HgICl (space group I2₁2₁2₁) by r2SCAN => electronic permittivity by r2SCAN 4.44
MgPd₂Si (space group Fm3̄m) by r2SCAN => formation energy -0.60 eV/atom
KCuO (space group Cmcm) by rev-vdW-DF2 => density 3.07 g/cm³, energy above competing phases 25 meV/atom [measured: KCuO (KAgO type, I-4m2): density = 3.27 g/cm³ (directly measured density)]
La₂Zn₁₇ (space group R3̄m) by r2SCAN => formation energy -0.30 eV/atom [measured: formation enthalpy = -473 kJ/mol, or -0.258 eV per atom (give or take 0.036, at 298 K, by solution calorimetry in tin)]
Ni₂PtIn₃ (space group Cmmm) by r2SCAN => density 9.97 g/cm³, energy above competing phases 8 meV/atom, cohesive energy 4.07 eV/atom, states at Fermi level 0.40 per eV per atom
KVBr₆ (space group Pa3̄) by r²SCAN+rVV10 => formation energy -1.01 eV/atom
TlFeS₂ (space group I4̄m2) by r²SCAN+rVV10 => largest atomic moment 3.36 μB, magnetisation 0.00 T, lead of parallel spins over the best other order -499 meV per magnetic atom [measured: TlFeS2 (C2/m): ordered moment = 1.85 μB (for Fe, moment perpendicular to chain)]
BiPtNbO₅ (space group Pm) by r²SCAN+rVV10 => formation energy -1.75 eV/atom
Rh3Sn2Ge (space group P-62m) by r2SCAN => volume 18.7 Å³/atom
PtHf₂Se₄S₂ (space group P3m1) by r²SCAN+D4 => formation energy -1.27 eV/atom
Ca₂InS₂Br₃ (space group C2/m) by r2SCAN => formation energy -1.81 eV/atom
cuprous phosphide (space group P6₃/mmc) by r2SCAN => density 7.38 g/cm³, energy above competing phases 83 meV/atom, cohesive energy 3.78 eV/atom, states at Fermi level 0.07 per eV per atom [measured: Cu3P (P63cm): density = 7.147 g/cm³]